| Crystal | Space group | Method | Remark | Computed band gap [eV] | lab value |
|---|---|---|---|---|---|
| orthorhombic MgZnSb₂ | Pca2₁ | DFT-HSE06 | - | 0.7 | - |
| trigonal Ag₂InAlO₄ | P3̄m1 | DFT-HSE06 | - | 2.1 | - |
| monoclinic TlDyI₃Br | Pc | r²SCAN+rVV10 | 4f levels left out | 3.2 | - |
| tetragonal InAl₄N₅ | I4̄m2 | DD-r²SCANH with spin-orbit coupling | - | 4.1 | Al0.8In0.2N (alloy, P63mc): band gap 4.44 eV (film, in the basal plane, 300 K, spectroscopic ellipsometry) |